{"compound": "ZrIrSn", "space_group": "P-62c", "method": "revPBE+D3", "volume [Å³/atom]": 18.6, "experimental value": "ZrIrSn (P-62m): volume = 18.88 Å³/atom (diffraction)"}
{"compound": "antimony telluroiodide", "space_group": "C2/m, no. 12", "method": "GGA-PBEsol", "volume [Å³/atom]": 34.4, "experimental value": "volume = 34.63 Å³/atom (diffraction)"}
{"compound": "CdNa₂S₄Sn", "space_group": "C2, no. 5", "method": "r²SCAN", "volume [Å³/atom]": 26.7}
{"compound": "calcium tantalum oxynitride", "space_group": "Pmc2₁, no. 26", "method": "HSE", "volume [Å³/atom]": 12.3}
{"compound": "Ba₂BiInS₅", "space_group": "Cmc2₁, no. 36", "method": "revPBE+D3", "volume [Å³/atom]": 26.6, "experimental value": "volume = 27.36 Å³/atom (293 K, diffraction)"}
{"compound": "CsTmZnTe3", "space_group": "Cmcm", "method": "revTPSS", "volume [Å³/atom]": 35.7, "experimental value": "volume = 34.86 Å³/atom (153 K, diffraction)"}
{"compound": "BrFeO₅Te₂", "space_group": "P2₁/c, no. 14", "method": "PBE0", "volume [Å³/atom]": 17.2, "experimental value": "volume = 16.67 Å³/atom (291 K, diffraction)"}
{"compound": "cubic spinel germanium nitride", "method": "r2SCAN, at 300 K with vibrations", "volume [Å³/atom]": 10.0}
{"compound": "α-sodium antimony disulfide", "method": "GGA-PBEsol", "volume [Å³/atom]": 23.2, "experimental value": "NaSbS2 (P-1): volume = 23.95 Å³/atom (diffraction)"}
{"compound": "red bronze KMo₃O₉", "space_group": "C2/m, no. 12", "method": "r2SCAN0", "volume [Å³/atom]": 13.6, "experimental value": "volume = 13.59 Å³/atom (diffraction)"}
{"compound": "chalcopyrite cadmium silicon arsenide", "method": "GGA-PBEsol", "volume [Å³/atom]": 23.6}
{"compound": "wurtzite-derived N₃PZn₂", "method": "r2SCANh", "volume [Å³/atom]": 10.4}
{"compound": "α-PdSn₂", "method": "PET-MAD (a learned potential that was trained on r2SCAN), at its own relaxed structure and not DFT's", "volume [Å³/atom]": 22.0, "experimental value": "volume = 21.37 Å³/atom (diffraction)"}
{"compound": "powellite (calcium molybdate)", "method": "r2SCAN0", "volume [Å³/atom]": 12.8, "experimental value": "volume = 12.98 Å³/atom (diffraction)"}
{"compound": "barium magnesium tantalate", "space_group": "P3̄m1, no. 164", "method": "r2SCAN+D3", "volume [Å³/atom]": 13.6, "experimental value": "volume = 13.65 Å³/atom (diffraction)"}
{"compound": "AlB2-type YB2", "space_group": "P6/mmm", "method": "r2SCAN+D4", "volume [Å³/atom]": 12.0, "experimental value": "volume = 11.98 Å³/atom (diffraction)"}
{"compound": "zircon-type yttrium chromate(V)", "method": "HSEsol", "volume [Å³/atom]": 12.8, "experimental value": "volume = 13.17 Å³/atom (diffraction)"}
{"compound": "B2 CdTm", "method": "OFR2", "volume [Å³/atom]": 24.1, "experimental value": "volume = 24.21 Å³/atom (diffraction)"}
{"compound": "F₁₂H₂₄N₆O₁₂S₃Sb₄", "space_group": "P3, no. 143", "method": "PBE+D3", "volume [Å³/atom]": 10.5}
{"compound": "2H-tungsten diselenide", "method": "SCAN", "volume [Å³/atom]": 21.3, "experimental value": "volume = 20.15 Å³/atom (diffraction)"}
{"compound": "brown phase BaCuNd₂O₅", "method": "r2SCAN+U", "volume [Å³/atom]": 14.6, "experimental value": "volume = 14.52 Å³/atom (diffraction)"}
{"compound": "CuSiO₃·H₂O dioptase", "method": "PBE0", "volume [Å³/atom]": 10.0, "experimental value": "volume = 9.34 Å³/atom (diffraction)"}
{"compound": "Li₂O₆TeW", "space_group": "P2₁/c, no. 14", "method": "vdW-DF2", "volume [Å³/atom]": 13.1, "experimental value": "volume = 12.21 Å³/atom (293 K, diffraction)"}
{"compound": "violet tungsten oxide", "space_group": "P2/m, no. 10", "method": "vdW-DF2", "volume [Å³/atom]": 14.0, "experimental value": "volume = 13.13 Å³/atom (diffraction)"}
{"compound": "RhSi", "space_group": "P21/c", "method": "PET-OMat (a learned potential that was trained on PBE), at its own relaxed structure and not DFT's", "volume [Å³/atom]": 13.5, "experimental value": "volume = 13.04 Å³/atom (diffraction)"}
{"compound": "half-Heusler LuPtBi", "space_group": "F-43m", "method": "revPBE", "volume [Å³/atom]": 25.3}
{"compound": "orthorhombic calcium silicon nitride", "method": "SCAN", "volume [Å³/atom]": 12.0, "experimental value": "volume = 12.11 Å³/atom (150 K, diffraction)"}
{"compound": "BrInSb₂Se₄", "space_group": "C2/m, no. 12", "method": "r²SCAN", "volume [Å³/atom]": 28.8, "experimental value": "volume = 27.35 Å³/atom (293 K, diffraction)"}
{"compound": "Ga₄S₇Sn", "space_group": "Pc, no. 7", "method": "HSE", "volume [Å³/atom]": 23.8, "experimental value": "volume = 22.91 Å³/atom (293 K, diffraction)"}
{"compound": "half-Heusler ZrCoSb", "space_group": "F-43m", "method": "vdW-DF-cx", "volume [Å³/atom]": 18.3}
{"compound": "RbBiGeS4", "space_group": "P21/c", "method": "r2SCAN+rVV10", "volume [Å³/atom]": 26.9, "experimental value": "volume = 27.41 Å³/atom (153 K, diffraction)"}
{"compound": "chalcopyrite copper aluminum disulfide", "method": "r2SCAN+D4", "volume [Å³/atom]": 18.1, "experimental value": "volume = 18.57 Å³/atom (diffraction)"}